WC-type NbN [P-6m2], +1.5% shear strain between [0001] and [11-20]
functional: DFT-LDA
theoretical band gap: 0.00 eV
measured: unstrained NbN (phase not stated): band gap 0 eV (a metal, no gap)

Ag<sub>2</sub>GeS<sub>3</sub> [Cmc2<sub>1</sub>], -3.6% uniaxial strain parallel to [010]
functional: r2SCAN meta-GGA
theoretical band gap: 0.88 eV
measured: Ag2GeS3 (Cmc21): optical gap 2.04 eV (extrapolated as for an indirect gap, at an unstated temperature, by diffuse reflectance, on a polycrystalline sample)

FePtSe (iron platinum selenide) [P-3m1]
functional: rSCAN
theoretical band gap: 0.00 eV

CaMgSb2 [I4/mmm]
functional: DFT (PBEsol)
theoretical band gap: 0.00 eV

In<sub>2</sub>Al<sub>5</sub>P<sub>3</sub>As<sub>4</sub> [R3m]
functional: r2SCAN meta-GGA
theoretical band gap: 1.16 eV

V<sub>2</sub>Mn<sub>3</sub>Al intermetallic [P4/mmm]
functional: LAK
remark: doubtful
theoretical band gap: 0.00 eV

Zr<sub>4</sub>IrRh<sub>3</sub>As<sub>4</sub> (zirconium iridium rhodium arsenide) [P-43m]
functional: r2SCAN meta-GGA
theoretical band gap: 1.35 eV

CuIr<sub>7</sub> intermetallic [Fm-3m]
functional: r2SCAN meta-GGA
theoretical band gap: 0.00 eV

FrK<sub>2</sub>Cu<sub>3</sub>Sb<sub>2</sub> (francium potassium copper antimonide) [R-3m]
functional: DFT (PBEsol)
theoretical band gap: 0.95 eV

Ta<sub>2</sub>Ir intermetallic [I4/mmm], +2% uniaxial strain parallel to [001]
functional: DFT-LDA
theoretical band gap: 0.00 eV

monoclinic gallium sesquiselenide, -0.5% uniaxial strain parallel to [010]
functional: TASK
theoretical band gap: 2.37 eV
measured: unstrained Ga2Se3 (β, Cc): band gap 1.96 eV (300 K, indirect, electroabsorption)

C6H4N2S4 [P21/c]
functional: HSE06+D3(BJ)
theoretical band gap: 0.49 eV

BaCu<sub>3</sub>O<sub>4</sub> (barium copper oxide) [Cmmm], +1.5% uniaxial strain parallel to [001]
functional: DFT (PBEsol)
remark: doubtful
theoretical band gap: 0.00 eV

ZrTiSe<sub>2</sub>H<sub>2</sub>Br<sub>2</sub> [R3m]
functional: rev-vdW-DF2
theoretical band gap: 1.14 eV

Y<sub>3</sub>Pt<sub>4</sub>As<sub>4</sub> (yttrium platinum arsenide) [Immm]
functional: MN12-L
theoretical band gap: 0.00 eV

Rh<sub>4</sub>Cu<sub>3</sub>Ag<sub>2</sub> intermetallic [Imm2]
functional: WC
theoretical band gap: 0.00 eV

carbon dioxide [R-3c]
functional: HSE06+D3
theoretical band gap: 8.38 eV

Mg<sub>4</sub>Sn<sub>3</sub> intermetallic [Immm], strained +3.6% in shear between [100] and [010]
functional: r²SCAN+SOC
theoretical band gap: 0.00 eV

Rh2RuAl4 [R3m], +2% biaxial strain in the (0001) plane, other dimensions held
functional: HISS
theoretical band gap: 0.00 eV

Ge<sub>2</sub>H<sub>6</sub>O<sub>2</sub>S [Cmcm]
functional: HSE06+D3
theoretical band gap: 4.23 eV

Rb<sub>5</sub>LiSbAs [R3m]
functional: HSE06 hybrid DFT
theoretical band gap: 0.93 eV

C12H8Br2CuN4 [P-1]
functional: r²SCAN+D3(BJ)
theoretical band gap: 1.31 eV

C<sub>2</sub>H<sub>8</sub>CaN<sub>2</sub>O<sub>4</sub>Te<sub>2</sub> [P2<sub>1</sub>/c], pressure: 8 GPa
functional: r²SCAN+rVV10
theoretical band gap: 3.11 eV

Cr<sub>3</sub>NbHf<sub>2</sub>N<sub>6</sub> (chromium niobium hafnium nitride) [P3m1], pressure: 7.5 GPa
functional: HSEsol
theoretical band gap: 0.00 eV

Ca<sub>6</sub>Fe<sub>2</sub>O (calcium iron oxide) [Fm-3m]
functional: HSE06 hybrid DFT
theoretical band gap: 0.00 eV

YRuPO [P4/nmm], (001) plane strained biaxially by -0.5%
functional: r²SCAN+SOC
theoretical band gap: 0.00 eV

Ni<sub>5</sub>Al<sub>6</sub> intermetallic [Immm]
functional: HSE06 hybrid DFT
theoretical band gap: 0.00 eV

SrPdPt<sub>2</sub>O<sub>6</sub> (strontium palladium platinum oxide) [Cmmm]
functional: DFT (PBEsol)
remark: doubtful: the gap is so narrow that the bands may be crossed or inverted
theoretical band gap: 0.02 eV

lithium hexafluorostannate [P321], (10-10) plane strained biaxially by -1%
functional: DFT (PBEsol)
remark: doubtful: the cell isn't fully relaxed
theoretical band gap: 5.37 eV

Rb<sub>2</sub>Si<sub>2</sub>Se<sub>5</sub> [C2/c]
functional: HSE06 hybrid DFT
theoretical band gap: 3.51 eV

In<sub>2</sub>AlGaSe<sub>4</sub> (indium aluminum gallium selenide) [P1], +1.6% (010) biaxial strain, out-of-plane dimension fixed
functional: DFT (PBEsol)
theoretical band gap: 0.39 eV

BiTlF<sub>6</sub> (bismuth thallium fluoride) [Fm-3m]
functional: HSE06 hybrid DFT
theoretical band gap: 3.42 eV